Simulation summary

| Formula | Space group | Case | Functional | Remark | Result | experimental value |
|---|---|---|---|---|---|---|
| MgMn7O12 | R-3 | - | DFT (r2SCAN) | - | maximum atom-resolved spin moment 3.890 μB | - |
| rhombohedral Li2IrMoO6 | R3, No. 146 | - | DFT (PBEsol) | - | mass per unit volume 6.649 g/cm³; avg. NN distance r_NN 1.934 Å; unit cell dimension a 5.068 Å; c lattice constant 13.41 Å; average Mo-site bond length (6 nearest neighbors) 1.919 Å | - |
| trigonal InGaN2 | P3m1, No. 156 | -2.4% equibiaxial strain in (0001) | GFN1-xTB (tight binding) | - | atomic volume 14 Å³ per atom | - |
| monoclinic Au2PbS3 | Cc, No. 9 | +1% axial strain in the [010] direction | DFT (PBE) | - | computed smallest direct gap 0.310 eV | - |
| trigonal Mn2PBr | P3m1, No. 156 | - | optB88-vdW | - | net spin moment 0.0 Bohr magnetons per atom | - |
| monoclinic TaWReAsP2 | Cm, No. 8 | - | DFT (PBE) | doubtful: it includes the strain energy of another functional's geometry | ΔE_f -0.3 eV per atom | - |
| hcp Re | P63/mmc | - | DFT (r2SCAN) | - | C33 702.4 GPa; C44 163.8 GPa; ν_H 0.297; isotropic aggregate V_P 5.485 km/s; transverse sound velocity v_t of the polycrystalline aggregate 2.945 km/s; elastic-constant Debye temperature T_D 399.6 K | C33 682.7 GPa (single crystal, 300 K), C44 163 GPa (hcp, single crystal), Poisson's ratio 0.3, longitudinal speed of sound 5360 m/s (hcp, 293 K), transverse speed of sound 2.89 km/s (ultrasonic), Debye temperature 415 K (hcp) |
| orthorhombic InAlPAs | Pmm2, No. 25 | - | HSE06@PBE | - | computed E_g 1.6 eV | - |
| monoclinic Ta6WSi7 | C2/m, No. 12 | - | DFT (PBEsol) | - | ΔE_f -0.2 eV per atom | - |
| monoclinic Na2LaYO4 | C2/m, No. 12 | -2% axial strain in the [100] direction | LDA (VWN) | - | harmonic average of the effective mass of holes over crystal directions 1.445 m₀ | - |
| monoclinic ScCu2AlO4 | C2/m, No. 12 | +1% equibiaxial strain in (001) | DFT (PBEsol) | - | strain energy per atom 2.056 meV per atom; avg. in-plane stress (+ = tension) 3.144 GPa | - |
| Sc2InN3 | P-3m1 | - | DFT (PBE) | - | harmonic average of the effective mass of holes over crystal directions 0.414 m₀ | - |
| SnTiSe4 | P-3m1 | - | DFT (PBE) | - | D(E) averaged from about 0.4 eV below to about 0.4 eV above E_F 0.575 states/eV per atom | - |
| orthorhombic InGaAl4P6 | C222, No. 21 | +0.75% axial strain in the [010] direction | GLLB-SC | - | harmonic average of the effective mass of holes over crystal directions 0.340 m₀ | - |
| rhombohedral SnSiGe2 | R3m, No. 160 | - | LAK | doubtful: it includes the strain energy of another functional's geometry | ΔE_f 0.1 eV per atom | - |
| monoclinic SnSiO4 | Pc, No. 7 | +1% axial strain in the [010] direction | HSE06@PBE | - | computed E_g 4.9 eV | - |